Computed values

ordered ZrI2.5Br0.5 (#38) | rVV10 | frequency of the lowest Γ-point optical mode (negative values denote imaginary frequencies) 41.03 cm^-1
L10 FePt (#123) | HSE | calculated energy band gap 0.0 eV
Ta4OsFe3 (#123) | AM05 | D(E) averaged from about 0.2 eV below to about 0.2 eV above EF 0.677 states/eV per atom | spin polarisation of the electronic states near the Fermi level 59.01 % | largest on-site spin moment 1.463 Bohr magnetons
Cd6S2Se3Te (#6), under uniaxial strain of -0.8% in the [001] direction | Stillinger-Weber (force field) | mean atomic volume 28 Å^3/atom
C8H28F6N2O4V2 (#2), at 2 GPa | rVV10 (remark: without LO-TO splitting) | ω_max(Γ) 3192 cm^-1
Zr2InN (P63/mmc), -1.6% biaxial strain in the (0001) plane | SevenNet-0 (machine-learned potential) | E_strain 3.037 meV atom⁻¹ | half-trace of the in-plane stress tensor (compression negative) -1.737 GPa
ordered Mg0.5Cd0.5S (#164) | r²SCAN | D_calc 4.351 g/cm³ | nearest-neighbor distance averaged over all atoms 2.665 angstrom | unit-cell parameter a 3.739 angstrom | lattice constant c 18.99 angstrom | average nearest-neighbor distance at the 6-coordinate S site 2.677 angstrom
ordered Hf1.5Ti0.5O (#12), constrained to the Hf3ZrO2 lattice | PBEsol+DMFT | largest lasting magnetic moment of any d shell in the paramagnetic regime 0.115 Bohr magnetons | largest equal-time local magnetic moment of any d shell 1.532 Bohr magnetons | mass enhancement factor 1.089
ScGaNb2O8 (#2), ε_biax = +1.5% in the (010) plane | r²SCAN (remark: doubtful) | conduction-band effective mass 2.38 mₑ
Ag5Te2Cl (#12), constrained to the Ag5Se2Cl lattice | GGA-PBEsol | calculated minimum vertical band gap 0.812 eV
SnZrO3 (#38), +1% equibiaxial strain in (010), other strain components zero | r²SCAN | conduction-band effective mass 0.39 mₑ
ZnPb2SnS4 (#12) | r²SCAN (remark: doubtful: it relaxed to a cell whose proportions differ from the given one's by over 8%) | frequency of the lowest Γ-point optical mode (negative values denote imaginary frequencies) -80.06 cm^-1 | orientationally averaged electronic relative permittivity εr,∞ 12.17 | long-wavelength index of refraction (isotropic average) 3.489
CaCu3PdZn2 (Fmm2), +0.8% biaxial strain in the (001) plane | r²SCAN | E_strain 1.049 meV atom⁻¹ | half-trace of the in-plane stress tensor (compression negative) 1.306 GPa
Sr2CaPBi (#123) | GGA-PBEsol | compression modulus 35 GPa
Ta3HgN (#63) | MACE-MPA-0 (machine-learned potential) | compression modulus 178 GPa
CsCaP (#129) | r²SCAN | compression modulus 24 GPa
Y3Pt4As4 (#71) | GGA-PBEsol | mean atomic volume 19 Å^3/atom
GeSiO4 (Fdd2), +3% uniaxial strain along [001] | vdW-DF-cx | mean atomic volume 15 Å^3/atom
Nb3P2 (P4/mbm), on the lattice of Nb3B2 | r²SCAN+SOC | D(E) averaged from about 0.2 eV below to about 0.2 eV above EF 0.508 states/eV per atom
VMn2Ge (#123) | MACE-MPA-0 (machine-learned potential) | mean atomic volume 12 Å^3/atom
cubic BaFeO3 (#221), under uniaxial strain of +1.2% in the [001] direction | LDA | magnetic moment per atom 0.7 μ_B/atom [lab value: unstrained BaFeO3 (cubic perovskite, Pm-3m): saturation moment per atom = 0.7 μB (powder, in a saturating field, magnetisation)]
Sn3Cu2AgS8 (#166) | HSE | D(E) averaged from about 0.4 eV below to about 0.4 eV above EF 0.296 states/eV per atom
Co2NiCu (#11) | PET-OMat-S (machine-learned potential) | G_VRH 78.64 GPa | VRH Young's modulus 206.3 GPa | Hill-averaged Poisson ratio 0.312 | longitudinal acoustic velocity (polycrystalline average) 5.647 km/s | transverse acoustic velocity vT in polycrystalline form 2.953 km/s | Debye temperature from elastic constants 441.5 K
Ti10PdPt (C2/m) | r²SCAN+SOC | mean atomic volume 16 Å^3/atom
ScHfNO2 (#24), ε_biax = +2% in the (001) plane | GGA-PBEsol | hole eff. mass (directional harmonic avg.) 0.959 mₑ | E_strain 11.93 meV atom⁻¹ | half-trace of the in-plane stress tensor (compression negative) 8.041 GPa
ordered Sn1.5Si1.5N4 (#5) | HSE | calculated minimum vertical band gap 2.939 eV
SrGaTaO5 (#15) | LDA (remark: doubtful: it includes the strain energy of another functional's geometry) | formation enthalpy -3.0 eV atom⁻¹
rocksalt CoN | r²SCAN | D_calc 7.696 g/cm³ | nearest-neighbor distance averaged over all atoms 1.989 angstrom | unit-cell parameter a 3.978 angstrom | shortest interatomic distance involving Co 1.989 angstrom
C12H12S4 (#14) | HSE06+D3(BJ) (remark: doubtful: the cell isn't fully relaxed) | calculated minimum vertical band gap 2.448 eV | hole eff. mass (directional harmonic avg.) 0.887 mₑ
beta-GaN | GGA-PBEsol | G_VRH 106.9 GPa | VRH Young's modulus 269.7 GPa | C11 271.1 GPa | C12 146.9 GPa | C44 153.8 GPa [lab value: C11 = 285 GPa (4.7 K, picosecond acoustics); GaN (F-43m): Young's modulus = 293 GPa (film, Berkovich nanoindentation), C12 = 149 GPa (film, 515 nm, 295 K, surface Brillouin scattering), C44 = 157.7 GPa (film, 515 nm, 295 K, surface Brillouin scattering); GaN (P63mc): shear modulus = 118 GPa]
Fe6CoPt2Ni (#99), at 2.5 GPa | r²SCAN | mean atomic volume 12 Å^3/atom
Ta5Cr4 (#139) | GGA-PBEsol | D(E) averaged from about 0.2 eV below to about 0.2 eV above EF 0.889 states/eV per atom